Calculated properties

| Compound | Symmetry | Functional | Volume per atom [Å3/atom] | expt. |
|---|---|---|---|---|
| lead aluminum sulfide PbAl2S3 | P-3m1, no. 164 | r²SCAN | 23 | - |
| Co2Se3 (cobalt(III) selenide) | Pbcn, no. 60 | r2SCAN+rVV10 | 16 | - |
| Ba6Sr4Ac2Cu3O6N6 | Immm, no. 71 | GGA-PBEsol | 19 | - |
| strontium iridium oxide SrIr8O20 | P-421m, no. 113 | r²SCAN | 12 | - |
| BiInO3 (bismuth indate) | Pnma, no. 62 | r²SCAN | 14 | volume = 13.99 Å³/atom (diffraction) |
| trigonal hafnium molybdate | P-31c, no. 163 | r2SCAN+U | 16 | - |
| Ba4Cu2OSe2F4 | P-4m2, no. 115 | r²SCAN | 21 | - |
| yttrium hafnium nitride Y10HfN12 | I4mm, no. 107 | r²SCAN | 14 | - |
| CoNi5 | P-6m2 | r²SCAN | 11 | - |
| palladium indium boride Pd8InB | P3m1, no. 156 | r²SCAN | 15 | - |
| Mn2As (dimanganese arsenide) | P-43m, no. 215 | r²SCAN | 16 | Mn2As (P4/nmm): volume = 14.86 Å³/atom (diffraction) |
| strontium aluminum germanide Sr2Al7Ge | P4/mmm, no. 123 | r²SCAN | 22 | - |
| zirconium antimonide Zr3Sb | I-4, no. 82 | r²SCAN | 23 | - |
| barium lanthanum arsenide BaLa24As23 | I4/mmm, no. 139 | r2SCAN+rVV10 | 26 | - |
| Sr2Sc7Hf2In3C3O2 | Pmm2 | r²SCAN | 19 | - |
| cobalt nickel phosphide CoNi3P8 | R-3, no. 148 | r²SCAN | 13 | - |
| CaIrO3 | Pnma | r²SCAN | 11 | CaIrO3 (Cmcm): volume = 11.31 Å³/atom (205 K, diffraction) |
| SbS | P-3m1, no. 164 | r2SCAN+D4 | 26 | - |
| magnesium zinc hafnium nitride MgZnHf2N4 | R3m, no. 160 | r²SCAN | 12 | - |
| magnesium aluminum oxide Mg7Al22O40 | C2, no. 5 | r²SCAN | 9 | - |
| calcium gallium oxide CaGa4O7 | C2/c, no. 15 | HSE | 14 | volume = 13.36 Å³/atom (diffraction) |
| Fe2NiRu | Fm-3m | r²SCAN | 12 | - |
| MgTi3C2N2 | R-3m, no. 166 | r²SCAN | 10 | - |
| Sc4Rh3Sn intermetallic | R-3m, no. 166 | r²SCAN | 18 | - |
| ThNi5 intermetallic | P6/mmm, no. 191 | r²SCAN | 14 | volume = 14.02 Å³/atom (diffraction) |
| silver titanium nitride Ag2Ti8N9 | P-3m1, no. 164 | r²SCAN | 11 | - |
| Ba2SrCu2Sc2O5Se2 | Cmmm, no. 65 | r²SCAN | 17 | - |
| Bi2MgTe4 | C2/m | r2SCAN+rVV10 | 33 | - |
| RbScAl4CSe6 | F-43m, no. 216 | r2SCAN+rVV10 | 23 | - |
| TeSO6 | C2/m, no. 12 | r2SCAN+D4 | 13 | - |
| CdSb2O4 | P42/mbc, no. 135 | HSE | 18 | - |
| CsPt5SnTe2 | Cmmm | r²SCAN | 24 | - |